First-principles data

defect chalcopyrite CdGa$_2$S$_4$, +1.5% uniaxial strain parallel to [100]; HSE06@PBE; computed bandgap energy 3.13 eV [experiment: unstrained CdGa2S4 (I-4): band gap 3.58 eV (300 K)]
trigonal Ga$_2$SeS [P3m1, trigonal]; PBE+D3(BJ); volume per atom 23.1 Å³/atom
Hf7CN6 [R-3m], +2% biaxial strain in the (0001) plane; SCAN; electronic DOS in a window of about ±0.4 eV centered on the Fermi energy 0.282 states/eV per atom
trigonal Pt$_2$Se$_3$Te [P$\bar{3}$m1, trigonal], under biaxial strain of -1% in the (0001) plane; r2SCAN+D3(BJ); lattice strain perpendicular to the (0001) planes 2.091 %
tetragonal Fe$_6$PtPd$_5$ [P4/mmm, tetragonal], -2.4% uniaxial strain parallel to [100]; MACE-MPA-0 (machine-learned potential); volume per atom 13.9 Å³/atom
orthorhombic Sc$_2$PbS$_4$ [Pnma, orthorhombic], +3% uniaxial strain parallel to [001]; DFT (PBE); cell length a 11.64 Å; lattice constant b 3.752 Å; c-axis lattice parameter 14.17 Å; D$_{calc}$ 4.565 g/cm³; ⟨d$_{NN}$⟩ 2.653 Å; shortest Sc nearest-neighbour distance 2.570 Å [experiment: Sc2PbS4 (Pnma): a = 11.659, b = 3.753, c = 13.693 Å (diffraction, on the paper's own axes); unstrained Sc2PbS4 (orthorhombic): density 4.711 g/cm³ (X-ray density)]
Au2AgIn3Sn6 [Cm]; MACE-MPA-0 (machine-learned potential); volume per atom 25.5 Å³/atom
trigonal Ga$_2$InP$_3$ [P3m1, trigonal], under biaxial strain of -0.75% in the (0001) plane; GFN1-xTB (tight binding); strain-induced change in total energy 1.170 meV/atom; avg. in-plane stress (+ = tension) -1.094 GPa
ScAlS2Se [P2/m]; DFT (PBEsol) (remark: doubtful); electronic DOS in a window of about ±0.2 eV centered on the Fermi energy 0.071 states/eV per atom
CoPtSi2 [Pmn21]; DFT (r2SCAN); electronic DOS in a window of about ±0.2 eV centered on the Fermi energy 0.178 states/eV per atom
Ni2In-type Cu$_2$In; DFT (PBEsol); electronic DOS in a window of about ±0.2 eV centered on the Fermi energy 0.199 states/eV per atom
rhombohedral Al$_3$GaO$_6$ [R3, rhombohedral], under 8 GPa pressure; SCAN; volume per atom 8.5 Å³/atom
monoclinic AgIn$_4$AuSn$_4$ [C2, monoclinic], under biaxial strain of +1.6% in the (010) plane; DFT (PBEsol); volume per atom 24.7 Å³/atom
rhombohedral CdZnSe$_2$ [R3m, rhombohedral]; Stillinger-Weber (force field); E − E(P$\bar{4}$m2) 5.67 meV/atom
orthorhombic GeSi$_2$O$_6$ [C222, orthorhombic], uniaxial ε_[001] = +3%, ε$_⊥$ = 0; DFT (PBEsol) (remark: doubtful); hole effective mass (harmonic mean over directions) 2.761 m0; strain-induced change in total energy 6.276 meV/atom
monoclinic Cu$_4$BiAs$_3$S$_4$ [Pm, monoclinic]; SevenNet-l3i5 (machine-learned potential); lowest zone-center optical phonon frequency (negative if imaginary) 27.91 cm⁻¹
monoclinic GaIn$_3$O$_6$ [Cm, monoclinic]; DFT (PBE); formation enthalpy -1.54 eV/atom
monoclinic Li$_4$In$_3$FeO$_8$ [C2/m, monoclinic]; PBE+U; cell length a 10.71 Å; lattice constant b 6.324 Å; c-axis lattice parameter 5.489 Å; conventional unit cell angle β 110.0 deg
GaTe, 2D slab, uniaxial strain ε$_{yy}$ = +1%, y in-plane and ⊥ shortest lattice vector; DFT (PBEsol) (remark: without LO-TO splitting); maximum zone-center phonon frequency (no LO-TO splitting) 287 cm⁻¹
tetragonal BaPd$_2$CSe [P4mm, tetragonal], under biaxial strain of -1% in the (100) plane; SCAN; electronic DOS in a window of about ±0.2 eV centered on the Fermi energy 0.328 states/eV per atom
cinnabar (HgS) [P3$_2$21, trigonal], under biaxial strain of -3% in the (0001) plane; PBE+D3(BJ); lowest zone-center optical phonon frequency (negative if imaginary) 33.04 cm⁻¹
orthorhombic Mo$_3$VS$_8$ [Imm2, orthorhombic], +1.5% uniaxial strain parallel to [001]; PBE+D3(BJ); cell length a 3.137 Å; lattice constant b 23.67 Å; c-axis lattice parameter 5.538 Å; D$_{calc}$ 4.808 g/cm³; ⟨d$_{NN}$⟩ 2.376 Å; shortest S nearest-neighbour distance 2.338 Å
Y4MgZnS8 [F-43m], +1.5% uniaxial strain along [111], other dimensions held; MACE-MPA-0 (machine-learned potential); strain-induced change in total energy 1.673 meV/atom; axial stress under uniaxial loading (tensile positive) 1.455 GPa
Ga3Al3N5As [Cm]; PET-OMAD-S (machine-learned potential); volume per atom 12.5 Å³/atom
WHfS4 [P-3m1]; DFT (PBE); electronic DOS in a window of about ±0.4 eV centered on the Fermi energy 0.120 states/eV per atom
CoTe2, sheet, +1% biaxial strain in its plane; DFT (PBE); work function 4.95 eV
hexagonal Co$_8$SiGe$_3$ [P$\bar{6}$m2, hexagonal]; DFT (r2SCAN); near-E$_F$ spin polarization -53.79 %; maximum spin magnetic moment on a single atom 1.801 Bohr magnetons
trigonal PtPb$_2$ [P$\bar{3}$m1, trigonal], in the PtSb$_2$ lattice; DFT (PBE); computed bandgap energy 0.00 eV
epsilon-Lu$_2$S$_3$, -2% uniaxial strain parallel to [11$\bar{2}$0]; DFT (PBEsol); average transverse strain 0.738 %
trigonal TiO$_2$ [P3$_2$21, trigonal], under biaxial strain of -0.75% in the (0001) plane; PBEsol0; computed bandgap energy 5.79 eV [experiment: unstrained TiO2 (I41/amd): band gap 3.4 eV]
orthorhombic Sc$_2$Ta$_2$GaAs [F222, orthorhombic]; DFT (PBE); cell length a 5.282 Å; lattice constant b 8.913 Å; c-axis lattice parameter 9.314 Å; D$_{calc}$ 9.036 g/cm³; ⟨d$_{NN}$⟩ 2.730 Å; shortest As nearest-neighbour distance 2.641 Å
tetragonal La$_2$CuGa [P4/mmm, tetragonal]; DFT (PBE); computed bandgap energy 0.00 eV